Simulation summary

At the MS-PBEl level, Ni4CoAl5 (space group P4/mmm, no. 123) shows a computed band gap of 0.00 eV. At the r²SCAN level, IrAl8 (space group I4/mmm, no. 139) shows a density of 4.947 g/cm³, a mean distance to the nearest neighbour of 2.707 Å, a lattice constant a of 8.360 Å, a lattice constant c of 3.919 Å and a mean distance from the Ir site to its 12 nearest neighbours of 2.727 Å. According to PBEsol, Sc2S2Te (space group Immm) (+3% biaxial strain in the (001) plane, other dimensions held) has a hole mass (harmonic mean over directions) of 0.278 m_e, an energy relative to the unstrained cell of 18.99 meV/atom and a mean in-plane stress, positive in tension of 4.142 GPa. At the PBEsol level, AgAlSe2 (space group Fdd2, no. 43) (remark: doubtful: it relaxed to a cell whose proportions differ from the given one's by over 8%) shows a volume of 24.1 Å³/atom. As measured, AgAlSe2 (I-42d) has a volume of 23.83 Å³/atom (diffraction).